DFT results

When MgZn2S3 (space group Cc) is calculated with PBEsol (remark: doubtful: it includes the strain energy of another functional's geometry), the total-energy difference E − E(ordered Imm2) is -0.337 meV per atom.

We ran rigid-ion Morse (force field) on zinc metasilicate (space group C2/m) and found that its incompressibility is 186 GPa. When ZnSiO3 (ilmenite) is measured, the bulk modulus is 216 GPa (K' assumed 4, static compression XRD).

We ran PW91 on AuCu3Sn4 (space group C2/m) (remark: without LO-TO splitting) and found that its highest phonon wavenumber at q = 0 (without LO–TO splitting) is 221 cm⁻¹.

When ZrW2TiSi4 (space group Pm) (+1.5% biaxial strain in the (001) plane) is calculated with MACE-MPA-0 (machine-learned potential) (remark: doubtful: it relaxed to a cell whose proportions differ from the given one's by over 8%), the average volume per atom is 15.1 A^3/atom.

We ran PBEsol on CaPd2P2 (space group I4/mmm) (biaxial ε_∥ = +1%, (001) plane) and found that its average volume per atom is 16.5 A^3/atom.

When In5AlN4P2 (space group Cm) is calculated with PET-OMat-S (machine-learned potential), the average volume per atom is 18.0 A^3/atom.

When Si3GeGa2 (space group F222) (on the lattice of Si3GeTa2) is calculated with PBE, the density of states within about 0.2 eV of the Fermi energy is 0.446 states/eV per atom.

When ordered PbZr0.5Hf0.5O3 (space group P4/mmm) is calculated with SevenNet-0 (machine-learned potential), the minimum optical phonon frequency ω_min at the Γ point (imaginary modes negative) is -127.9 cm⁻¹.

When S (space group P3121) is calculated with PBEsol, the mass per unit volume is 2.137 g/cc, the mean nearest-neighbour distance is 2.069 angstrom, the c-axis lattice parameter is 4.387 angstrom and the mean distance between the sulfur site and the 2 closest atoms is 2.069 angstrom. In experiments on S (rhombic α, Fddd), the density is 2.07 g/cm³ (293 K).

When HfSiO4 (space group I41/amd) is calculated with WC, the hole effective mass (harmonic mean over directions) is 2.232 m_e.

When ZrReSe3Te (space group P3m1) (at 6 GPa) is calculated with vdW-DF, the average volume per atom is 23.6 A^3/atom.

When ordered Ge0.5Si2.5N4 (space group Pm) (uniaxial strain ε = +2% along [100]) is calculated with PBE, the electron effective mass m* is 0.46 m_e.

When CaMnBi2 (space group I-4m2) (ε = +4.5% along [100], all other strain components zero) is calculated with PBEsol, the largest on-site spin moment is 3.689 μ_B, the strain energy per atom is 12.97 meV per atom and the uniaxial stress (tension positive) is 3.571 GPa. Experiment gives CaMnBi2 (P4/nmm) an ordered moment of 3.73 μB (for Mn, at 10 K, by neutron diffraction, on a powder).

When SrYZnTaO6 (space group F-43m) is calculated with revPBE (remark: doubtful), the hole effective mass (harmonic mean over directions) is 0.723 m_e.

We ran PBE on yttrium oxyselenide (space group P-3m1) (uniaxial strain ε = +1% along [0001]) (remark: without LO-TO splitting) and found that its highest phonon wavenumber at q = 0 (without LO–TO splitting) is 441 cm⁻¹.

We ran PBE on ordered In0.5Al0.5P0.25Sb0.25As0.5 (space group C2) and found that its minimum optical phonon frequency ω_min at the Γ point (imaginary modes negative) is 59.70 cm⁻¹.

We ran GFN1-xTB (tight binding) on InGa2As3 (space group Imm2) (biaxial ε_∥ = +1%, (010) plane) and found that its average volume per atom is 24.7 A^3/atom.

When Ti3Mo3Co7 (space group R3m) is calculated with MACE-MPA-0 (machine-learned potential), the elastic stiffness constant C44 is 54.53 GPa.

When Cu2GeO2 (space group C2/c) is calculated with PBEsol, the formation energy from the elements is -0.71 eV per atom.

When NaMnO2 (space group P-1) (-3.6% biaxial strain in the (001) plane, other dimensions held) is calculated with PBE+U, the largest on-site spin moment is 3.738 μ_B. In experiments on unstrained NaMnO2 (P-1), the ordered moment is 2.92 μB (for Mn, neutron powder diffraction).

We ran PBEsol on GST225 (space group Cm) and found that its cell parameter a is 13.34 angstrom, its b-axis length is 5.980 angstrom, its c-axis lattice parameter is 9.418 angstrom, its mass per unit volume is 6.364 g/cc, its mean nearest-neighbour distance is 2.847 angstrom and its conventional unit cell angle β is 134.5 °. Measurements on Ge2Sb2Te5 (trigonal, P-3m1) find a density of 6.441 g/cm³ (X-ray density).

We ran PET-OMat-S (machine-learned potential) on ordered Mg0.5Zn0.5Se (space group R-3m) (uniaxial strain ε = -1% along [0001]) and found that its average volume per atom is 20.1 A^3/atom.

When ordered KTa0.5Nb0.5O3 (space group R3m) is calculated with PBEsol, the formation energy from the elements is -2.70 eV per atom.

We ran GFN1-xTB (tight binding) on ordered Ga0.25Al0.75P0.25As0.75 (space group R3m) (biaxial ε_∥ = +2%, (0001) plane) and found that its average volume per atom is 22.7 A^3/atom.

When ordered Ge0.4375Si0.5625 (space group Pm) is calculated with PBEsol, the shortest center-to-vertex distance in the Ge coordination polyhedron is 2.392 angstrom and the longest Ge bond length in the first coordination shell is 2.460 angstrom.

When ordered Si0.5Ge0.5O2 (space group P21/c) is calculated with PBE, the formation energy from the elements is -2.09 eV per atom.

When cadmium germanium diarsenide (space group Aem2) is calculated with revPBE, the computed electronic band gap is 0.00 eV. Measurements on CdGeAs2 (I-42d) find a band gap of 0.57 eV.

We ran r2SCAN on hcp Ni (space group P63/mmc) and found that its density of states within about 0.2 eV of the Fermi energy is 1.533 states/eV per atom, its spin polarization near the Fermi level is -81.43 % and its largest on-site spin moment is 0.689 μ_B. When Ni (Fm-3m) is measured, the ordered moment is 0.62 μB (for Ni, neutron scattering).

We ran PBEsol on PtPdNi2 (space group C2/m) (ε = +2% along [100], all other strain components zero) and found that its density of states within about 0.2 eV of the Fermi energy is 1.551 states/eV per atom, its ⟨v_F⟩ is 2.541 10⁵ m/s, its spin polarization near the Fermi level is -69.72 %, its largest on-site spin moment is 0.791 μ_B, its strain energy per atom is 5.888 meV per atom and its uniaxial stress (tension positive) is 7.122 GPa.

When a two-dimensional (2D) nanosheet of WTiSe3Te is calculated with r2SCAN (remark: doubtful), the vacuum work function is 5.64 eV.

We ran PBEsol on NaAgB2Se4 (space group I422) (at 4 GPa) and found that its average volume per atom is 16.9 A^3/atom.

When In5AlN6 (space group R3) (biaxial ε_∥ = -3.6%, (0001) plane) is calculated with PBE (remark: doubtful), the strain energy per atom is 34.51 meV per atom.